Al6P5As in P3m1, external pressure of 1.5 GPa
functional: DFT-r2SCAN
theoretical VBM–CBM gap: 1.59 eV

BaZnO2 in Cmcm
functional: r2SCAN+rVV10
volume: 15.3 Å³/atom
lab value: BaZnO2 (P3121): volume = 16.84 Å³/atom (diffraction)

CaF2-type PtAl2
functional: HSE12s
volume: 17.1 Å³/atom
lab value: volume = 17.20 Å³/atom (diffraction)

BaVO2H in P4/mmm
functional: DFT-PBEsol
volume: 12.1 Å³/atom

Ba3Sr3Te2Se4 in C2
functional: optB88-vdW
theoretical VBM–CBM gap: 2.16 eV

Ti3RhCo2 in P4/mmm
functional: DFT-PBEsol
min. optical phonon freq. at Γ (imag. as negative): 85.19 1/cm

Sr2GeSe4 in P21/m
functional: AM05
volume: 28.7 Å³/atom
lab value: Sr2GeSe4 (Ama2): volume = 28.70 Å³/atom (diffraction)

Y2CuAl3 in P3m1
functional: DFT-r2SCAN
volume: 20.6 Å³/atom